r²SCAN predicts that the (100) surface of LuNiSi3 (space group Cmmm) (no spin) has a surface formation energy of 1.64 J/m^2.
PET-MAD, on a structure that it relaxed and DFT didn't predicts that the (111) CoB surface (space group No. 63) has an adsorption energy of atomic chlorine with the structure optimized and evaluated by a machine-learning potential of -0.83 eV, a MLIP adsorption energy of OH (MLIP-relaxed structure) of -0.63 eV and an adsorption energy difference E_ads(Cl) − E_ads(OH) from MLIP relaxations of -0.19 eV.
VASP (PBE, k-mesh) predicts that 3C-SiC:OV⁰ (back atom: Ge) has a ZPL position of 1.045 eV, a τ_rad of 72.9 ns and a Stark dipole (z component) of -1.17 D.
r²SCAN+rVV10 predicts that NiHfF8 (space group No. 12) has an average volume per atom of 12.0 Å³/atom.
Measurements on BaSn3 (P63/mmc) find a volume of 30.93 Å³/atom (120 K, diffraction). PBE predicts that BaSn3 (space group No. 221) has an average volume per atom of 31.0 Å³/atom.
r²SCAN gives Pd4InAl3 (space group No. 4) a formation energy per atom of -0.81 eV atom⁻¹.
r²SCAN+rVV10 predicts that CuGaSnSe4 (space group No. 82) has a magnetic moment of 0.00 μB/atom.
the study of a defect (r²SCAN, against HSE06's band edges, with one trapped carrier's self-interaction removed) predicts that Sr on Ac's site in Ac2O2Te (space group I4/mmm) has a defect formation energy E_f (EF at midgap, most favorable chemical potentials) of -0.61 eV.
HSE06 predicts that Cu3PS4 (space group No. 121) has a calculated smallest direct gap of 1.58 eV.
r²SCAN predicts that the (001) TiGeAs surface (space group No. 129) has a surface formation energy of 0.87 J/m^2.
r²SCAN predicts that CaAlSi (space group P63/mmc) has a calculated density of 2.36 g/cm³, a cohesive energy Ec of 3.88 eV atom⁻¹ and a density of states at the Fermi energy of 0.339 per eV per atom.
PBE predicts that LiTiO2 (space group No. 141) has a magnetic moment of 0.00 μB/atom.